DFT results

cubic LiTiPtGa (No. 215) by PBEsol => density of states within about 0.4 eV of the Fermi level 0.429 states/eV per atom, energy relative to the F-43m order 250.3 meV/atom
U4Te3O4 (I4/mmm), +4.5% uniaxial strain along [001] by HSE06 (remark: doubtful) => density of states within about 0.4 eV of the Fermi level 0.475 states/eV per atom, spin polarisation near the Fermi level 97.49 %
Y6Cu6InGe2 (C2/m) by BEEF-vdW => density of states within about 0.4 eV of the Fermi level 0.673 states/eV per atom
Sc9Al3N2 (P-3m1), +3% biaxial strain in the (0001) plane by r2SCAN => density of states within about 0.4 eV of the Fermi level 0.803 states/eV per atom, energy relative to the unstrained cell 21.45 meV/atom, mean in-plane stress, positive in tension 5.879 GPa
tetragonal Fe₂Pt₅Zn (No. 139), in the ferromagnetic phase by PBEsol+SOC => density of states within about 0.4 eV of the Fermi level 0.800 states/eV per atom, largest spin moment on one atom 2.905 μB, largest orbital moment on one atom, in size 0.054 μB
rhombohedral Y₅Ti₃N₈ (No. 166), +1.6% [11̄00] uniaxial strain, lateral dimensions fixed by AM05 => density of states within about 0.4 eV of the Fermi level 0.292 states/eV per atom
V11Co (Immm), +2.4% uniaxial strain along [001], other dimensions held by HISS => density of states within about 0.4 eV of the Fermi level 0.972 states/eV per atom
monoclinic La₂PdPtAl₂N₂ (No. 11) by r2SCAN => density of states within about 0.4 eV of the Fermi level 0.334 states/eV per atom
tetragonal SrBi₄O₆Br₂ (No. 139) by r2SCAN => density of states within about 0.4 eV of the Fermi level 0.137 states/eV per atom
trigonal InNi₈CuSn₂ (No. 156) by PBEsol => density of states within about 0.4 eV of the Fermi level 0.865 states/eV per atom
triclinic CrAl₂S₄ (No. 2) by PBEsol => density of states within about 0.4 eV of the Fermi level 0.240 states/eV per atom, largest spin moment on one atom 3.255 μB
PbCoS2 (P4/nmm), spins alternating (110) planes by r2SCAN => density of states within about 0.4 eV of the Fermi level 0.484 states/eV per atom
SnNb3Se6Te2 (P3m1), at 4.5 GPa by r²SCAN+rVV10 => density of states within about 0.4 eV of the Fermi level 0.544 states/eV per atom
triclinic AgAu₅In₄Sb₄ (No. 2) by mBEEF => density of states within about 0.4 eV of the Fermi level 0.374 states/eV per atom
tetragonal Os₂PO₅ (No. 141), -2% uniaxial deformation along [001] by r2SCAN => density of states within about 0.4 eV of the Fermi level 0.105 states/eV per atom, uniaxial stress, positive in tension -2.775 GPa
rhombohedral La₃MnFeSb₃O₁₄ (No. 166) by MS-PBEl => density of states within about 0.4 eV of the Fermi level 0.168 states/eV per atom, spin polarisation near the Fermi level -53.08 %, largest spin moment on one atom 4.523 μB
BaLaFeRuO6 (P-421m) by r2SCAN => density of states within about 0.4 eV of the Fermi level 0.232 states/eV per atom, spin polarisation near the Fermi level -66.85 %, largest spin moment on one atom 3.915 μB, energy relative to the I-4 order 23.55 meV/atom
trigonal HfSi₅C₃Ge₃ (No. 156) by PBEsol (remark: doubtful) => density of states within about 0.4 eV of the Fermi level 0.308 states/eV per atom
SrNiPdGeSi (Pma2) by PBEsol => density of states within about 0.4 eV of the Fermi level 0.531 states/eV per atom
orthorhombic Pd₂CuSn (No. 51) by WC => density of states within about 0.4 eV of the Fermi level 0.454 states/eV per atom
orthorhombic UAu₂ (No. 65) by AM05+SOC => density of states within about 0.4 eV of the Fermi level 1.588 states/eV per atom, largest spin moment on one atom 2.186 μB, largest orbital moment on one atom, in size 1.462 μB; vs experiment: UAu2 (P6/mmm): ordered moment = 1 μB (for U, 2 K, magnetometry and neutron diffraction)
tetragonal Hf₈NiAu₃ (No. 123) by r2SCAN => density of states within about 0.4 eV of the Fermi level 0.499 states/eV per atom
orthorhombic RuW₃Ni₂Cu₂Al₈ (No. 69) by r2SCAN => density of states within about 0.4 eV of the Fermi level 0.477 states/eV per atom, shear modulus (Hill average) 66.22 GPa, Young's modulus (Hill average) 176.0 GPa, Poisson's ratio (Hill average) 0.329, longitudinal speed of sound in a polycrystal 5.536 km/s, transverse speed of sound in a polycrystal 2.794 km/s
Ga4As3Bi (Amm2), Pm order by mTASK => density of states within about 0.4 eV of the Fermi level 0.020 states/eV per atom